{"formula": "cubic AlGa₃N₄", "sg": "P-43m, no. 215", "xc": "DFT-PBEsol", "Vickers hardness (empirical estimate) [GPa]": 16.44, "longitudinal speed of sound in a polycrystal [km/s]": 7.865, "transverse speed of sound in a polycrystal [km/s]": 4.472, "elastic Debye temperature [K]": 662.7}
{"formula": "cubic Al₄As₃P", "sg": "P-43m, no. 215", "xc": "DFT-PBE", "Vickers hardness (empirical estimate) [GPa]": 6.279, "longitudinal speed of sound in a polycrystal [km/s]": 6.186, "transverse speed of sound in a polycrystal [km/s]": 3.546, "elastic Debye temperature [K]": 413.4}
{"formula": "monoclinic B₂NP", "sg": "Cm, no. 8", "xc": "DFT (LDA)", "Vickers hardness (empirical estimate) [GPa]": 31.31, "longitudinal speed of sound in a polycrystal [km/s]": 12.54, "transverse speed of sound in a polycrystal [km/s]": 7.952, "elastic Debye temperature [K]": 1279}
{"formula": "cubic CGe₇", "sg": "P-43m, no. 215", "xc": "DFT-PBE", "Vickers hardness (empirical estimate) [GPa]": 7.258, "longitudinal speed of sound in a polycrystal [km/s]": 5.090, "transverse speed of sound in a polycrystal [km/s]": 3.025, "elastic Debye temperature [K]": 364.0}
{"formula": "cubic C₄Si₃Sn", "sg": "P-43m, no. 215", "xc": "DFT (LDA)", "Vickers hardness (empirical estimate) [GPa]": 22.98, "longitudinal speed of sound in a polycrystal [km/s]": 9.426, "transverse speed of sound in a polycrystal [km/s]": 5.771, "elastic Debye temperature [K]": 842.7}
{"formula": "cubic C₃Ge₅", "sg": "P-43m, no. 215", "xc": "revPBE", "remark": "doubtful", "Vickers hardness (empirical estimate) [GPa]": 13.26, "longitudinal speed of sound in a polycrystal [km/s]": 6.498, "transverse speed of sound in a polycrystal [km/s]": 3.991, "elastic Debye temperature [K]": 531.4}
{"formula": "trigonal Ga₆NP₅", "sg": "P31m, no. 157", "xc": "DFT-PBE", "Vickers hardness (empirical estimate) [GPa]": 8.296, "longitudinal speed of sound in a polycrystal [km/s]": 6.110, "transverse speed of sound in a polycrystal [km/s]": 3.587, "elastic Debye temperature [K]": 443.4}
{"formula": "In4AlGaN6", "sg": "Cm", "xc": "DFT-PBE", "Vickers hardness (empirical estimate) [GPa]": 10.13, "longitudinal speed of sound in a polycrystal [km/s]": 6.063, "transverse speed of sound in a polycrystal [km/s]": 3.288, "elastic Debye temperature [K]": 450.2}
{"formula": "Ga4Al2P3N3", "sg": "C222", "xc": "DFT-PBEsol", "Vickers hardness (empirical estimate) [GPa]": 10.38, "longitudinal speed of sound in a polycrystal [km/s]": 7.064, "transverse speed of sound in a polycrystal [km/s]": 3.995, "elastic Debye temperature [K]": 536.0}
{"formula": "cubic As₃Ga₄Sb", "sg": "P-43m, no. 215", "xc": "PET-OMat-S (machine-learned potential)", "Vickers hardness (empirical estimate) [GPa]": 5.305, "longitudinal speed of sound in a polycrystal [km/s]": 4.441, "transverse speed of sound in a polycrystal [km/s]": 2.619, "elastic Debye temperature [K]": 294.1}
{"formula": "orthorhombic B₃N₂P", "sg": "Cmc2₁, no. 36", "xc": "DFT-PBE", "Vickers hardness (empirical estimate) [GPa]": 37.96, "longitudinal speed of sound in a polycrystal [km/s]": 13.54, "transverse speed of sound in a polycrystal [km/s]": 8.774, "elastic Debye temperature [K]": 1448}
{"formula": "monoclinic Al₃As₄In₃PSb", "sg": "Cm, no. 8", "xc": "DFT-PBEsol", "Vickers hardness (empirical estimate) [GPa]": 4.717, "longitudinal speed of sound in a polycrystal [km/s]": 4.705, "transverse speed of sound in a polycrystal [km/s]": 2.578, "elastic Debye temperature [K]": 289.4}
{"formula": "triclinic GeSi₂₂Sn", "sg": "P1, no. 1", "xc": "GFN1-xTB (tight binding)", "Vickers hardness (empirical estimate) [GPa]": 6.730, "longitudinal speed of sound in a polycrystal [km/s]": 7.546, "transverse speed of sound in a polycrystal [km/s]": 4.221, "elastic Debye temperature [K]": 496.4}
{"formula": "cubic Al₄As₃Sb", "sg": "P-43m, no. 215", "xc": "PET-OMat-S (machine-learned potential)", "Vickers hardness (empirical estimate) [GPa]": 5.391, "longitudinal speed of sound in a polycrystal [km/s]": 5.403, "transverse speed of sound in a polycrystal [km/s]": 3.085, "elastic Debye temperature [K]": 348.4}
{"formula": "cubic AsIn₄Sb₃", "sg": "P-43m, no. 215", "xc": "PET-OMat-S (machine-learned potential)", "Vickers hardness (empirical estimate) [GPa]": 2.806, "longitudinal speed of sound in a polycrystal [km/s]": 3.388, "transverse speed of sound in a polycrystal [km/s]": 1.859, "elastic Debye temperature [K]": 189.2}
{"formula": "monoclinic Al₃As₂Ga₂InP₄", "sg": "Cm, no. 8", "xc": "DFT-PBEsol", "Vickers hardness (empirical estimate) [GPa]": 6.396, "longitudinal speed of sound in a polycrystal [km/s]": 5.897, "transverse speed of sound in a polycrystal [km/s]": 3.318, "elastic Debye temperature [K]": 392.8}
{"formula": "orthorhombic Al₃As₂GaSb₂", "sg": "Fmm2, no. 42", "xc": "DFT-PBE", "Vickers hardness (empirical estimate) [GPa]": 5.051, "longitudinal speed of sound in a polycrystal [km/s]": 4.877, "transverse speed of sound in a polycrystal [km/s]": 2.817, "elastic Debye temperature [K]": 311.2}
{"formula": "Al4AsP3", "sg": "P-43m", "xc": "DFT-PBEsol", "Vickers hardness (empirical estimate) [GPa]": 6.669, "longitudinal speed of sound in a polycrystal [km/s]": 7.228, "transverse speed of sound in a polycrystal [km/s]": 4.030, "elastic Debye temperature [K]": 483.9}
{"formula": "monoclinic AlInPSb", "sg": "Cm, no. 8", "xc": "DFT-PBE", "Vickers hardness (empirical estimate) [GPa]": 4.497, "longitudinal speed of sound in a polycrystal [km/s]": 4.628, "transverse speed of sound in a polycrystal [km/s]": 2.610, "elastic Debye temperature [K]": 284.8}
{"formula": "triclinic Al₃GaIn₂N₆", "sg": "P1, no. 1", "xc": "DFT-PBEsol", "Vickers hardness (empirical estimate) [GPa]": 13.92, "longitudinal speed of sound in a polycrystal [km/s]": 7.491, "transverse speed of sound in a polycrystal [km/s]": 4.158, "elastic Debye temperature [K]": 601.4}
{"formula": "trigonal Ga₆N₅P", "sg": "P31m, no. 157", "xc": "DFT-PBEsol", "Vickers hardness (empirical estimate) [GPa]": 13.70, "longitudinal speed of sound in a polycrystal [km/s]": 7.028, "transverse speed of sound in a polycrystal [km/s]": 3.987, "elastic Debye temperature [K]": 567.3}
{"formula": "monoclinic Al₅As₅InP", "sg": "Cm, no. 8", "xc": "DFT-PBE", "Vickers hardness (empirical estimate) [GPa]": 5.765, "longitudinal speed of sound in a polycrystal [km/s]": 5.554, "transverse speed of sound in a polycrystal [km/s]": 3.173, "elastic Debye temperature [K]": 364.3}
{"formula": "orthorhombic AlB₂GaN₄", "sg": "Amm2, no. 38", "xc": "DFT-PBEsol", "Vickers hardness (empirical estimate) [GPa]": 27.07, "longitudinal speed of sound in a polycrystal [km/s]": 10.71, "transverse speed of sound in a polycrystal [km/s]": 6.377, "elastic Debye temperature [K]": 1042}
{"formula": "cubic Ge₅Si₃", "sg": "P-43m, no. 215", "xc": "DFT-PBE", "Vickers hardness (empirical estimate) [GPa]": 7.995, "longitudinal speed of sound in a polycrystal [km/s]": 5.862, "transverse speed of sound in a polycrystal [km/s]": 3.584, "elastic Debye temperature [K]": 417.1}
{"formula": "B6PN5", "sg": "P31m", "xc": "DFT-PBEsol", "Vickers hardness (empirical estimate) [GPa]": 45.45, "longitudinal speed of sound in a polycrystal [km/s]": 14.59, "transverse speed of sound in a polycrystal [km/s]": 9.426, "elastic Debye temperature [K]": 1628}
{"formula": "cubic B₄N₃P", "sg": "P-43m, no. 215", "xc": "GFN1-xTB (tight binding)", "Vickers hardness (empirical estimate) [GPa]": 36.34, "longitudinal speed of sound in a polycrystal [km/s]": 13.70, "transverse speed of sound in a polycrystal [km/s]": 8.582, "elastic Debye temperature [K]": 1445}
{"formula": "cubic germanium nitride (Ge₃N₄)", "sg": "I-43d, no. 220", "observed": "Ge3N4 (Fd-3m): Vickers hardness = 28 GPa (load 1 N)", "xc": "MACE-MPA-0 (machine-learned potential)", "Vickers hardness (empirical estimate) [GPa]": 13.60, "longitudinal speed of sound in a polycrystal [km/s]": 7.381, "transverse speed of sound in a polycrystal [km/s]": 4.042, "elastic Debye temperature [K]": 589.6}